Computed values

When NbCo$_4$Ti$_5$ [P4/mmm, No. 123] is calculated with WC, the theoretical E$_{gap}$ is 0.0 eV.

We ran PBEsol on Ba$_2$BiBr [R-3m, No. 166] and found that its C$_{33}$ is 22.59 GPa, its C$_{44}$ is 16.77 GPa, its Poisson's ratio ν$_H$ in the Hill approximation is 0.262, its polycrystalline longitudinal elastic wave velocity v$_l$ is 2.600 km s⁻¹, its transverse sound velocity v$_t$ of the polycrystalline aggregate is 1.477 km s⁻¹ and its Debye temperature from elastic constants is 141.6 K.

When HfAlNbN3 [P-3m1] (P-3m1 order with 33% unlike pairs) is calculated with TASK, the average DOS within approximately ±0.4 eV of the Fermi level is 0.235 states/eV per atom.

We ran MGGAC on La$_2$Ir$_3$RhGe$_4$ [P-4m2, No. 115] (remark: doubtful: the k-mesh, or the interpolation on it, may be too coarse) and found that its average DOS within approximately ±0.2 eV of the Fermi level is 0.560 states/eV per atom.

When Pd9HfPb2 [P-3m1] is calculated with PBEsol, the formation energy from the elements is -0.5 eV per atom.

When a 2D sheet of Sn$_2$HfS$_6$ is calculated with PBEsol, the min. optical phonon freq. at Γ (imag. as negative) is 26.78 cm^-1.

When rutile-type SiO$_2$ is calculated with GW (G0W0@HSE06), the theoretical E$_{gap}$ is 8.9 eV. Measurements on it find an optical gap of 8.75 eV (single crystal, 290 K, optical absorption threshold).

When sulvanite Cu$_3$VS$_4$ [P-43m, No. 215] is calculated with optB88-vdW, the effective mass of electrons is 1.74 m0.